DFT results

r²SCAN run on Zn3Sb2O8 [C2/c] finished: volume per atom = 12.2 A^3/atom
r2SCAN+rVV10 run on Sc₃SbTe₂ [#71] finished: volume per atom = 25.3 A^3/atom
r2SCAN+rVV10 run on BiFeO [P2/c] finished: volume per atom = 18.4 A^3/atom
r2SCAN+rVV10 run on AuGeTe [#198] finished: volume per atom = 23.1 A^3/atom
r2SCANh run on SrMg₂Bi₂ [#164] finished: volume per atom = 32.0 A^3/atom
r2SCAN+rVV10 run on Sr₂Zn₂I [#166] finished: volume per atom = 30.6 A^3/atom
r²SCAN run on Tm₄Rh₇Ge₆ [#229] finished: volume per atom = 16.7 A^3/atom
r²SCAN run on AgMn₃₁N₃₂ [#139] finished: volume per atom = 9.3 A^3/atom
r2SCAN+rVV10 run on CrP₂Se₆ [#146] finished: volume per atom = 24.3 A^3/atom
r2SCAN+U run on MgFeSiO₄ [#62] finished: volume per atom = 10.7 A^3/atom
r²SCAN run on V2Re [P-3m1] finished: volume per atom = 13.6 A^3/atom
r2SCAN+rVV10 run on TaTe₅ [#63] finished: volume per atom = 31.5 A^3/atom
r2SCAN+U run on Y8ZnNi3F32 [C2/m] finished: volume per atom = 13.0 A^3/atom
HSE06 run on Ga₂SnO₄ [#190] finished: volume per atom = 14.9 A^3/atom
r²SCAN run on Tc₃Al₂Si₄ [#5] finished: volume per atom = 13.2 A^3/atom
r2SCAN+rVV10 run on LiTlCdSe3 [Cm] finished: volume per atom = 27.2 A^3/atom
PBEsol run on CuPSe [#62] finished: volume per atom = 18.9 A^3/atom
r²SCAN run on Pd₅Ge₂ [#15] finished: volume per atom = 15.4 A^3/atom
r2SCAN0 run on SnSiO₃ [#13] finished: volume per atom = 14.7 A^3/atom
r2SCAN+rVV10 run on NaDySe2 [R-3m] finished: volume per atom = 25.0 A^3/atom
r²SCAN run on RbFe₂P₂ [#139] finished: volume per atom = 20.8 A^3/atom
PBEsol run on Ti₂GeN [#194] finished: volume per atom = 12.5 A^3/atom
HSE06+D3 run on Li₂ZnSiTe₄ [#121] finished: volume per atom = 26.9 A^3/atom
r²SCAN run on B2 CaPd finished: volume per atom = 21.5 A^3/atom
PBEsol run on ordered Hf₀.₅Ti₀.₅C [#166] finished: volume per atom = 11.1 A^3/atom
HSE06+D3 run on KLaTe₂ [#166] finished: volume per atom = 36.4 A^3/atom [observed: volume 38.36 Å³/atom (diffraction)]
r²SCAN run on ordered RhIn₀.₂Ga₀.₈ [#123] finished: volume per atom = 14.1 A^3/atom
r²SCAN run on ordered CaSe₀.₂S₀.₈ [#139] finished: volume per atom = 23.7 A^3/atom
r2SCAN+rVV10 run on Ag2SiTe2Se [Cmc21] finished: volume per atom = 27.9 A^3/atom
r2SCAN+rVV10 run on Rb₇NbAs₄ [#31] finished: volume per atom = 35.4 A^3/atom [observed: volume 36.18 Å³/atom (diffraction)]
r²SCAN run on Co₁₁Ga₂₄P [#139] finished: volume per atom = 14.8 A^3/atom
r²SCAN run on AgTi₈O₁₂(SO₄)₇ [#1] finished: volume per atom = 13.3 A^3/atom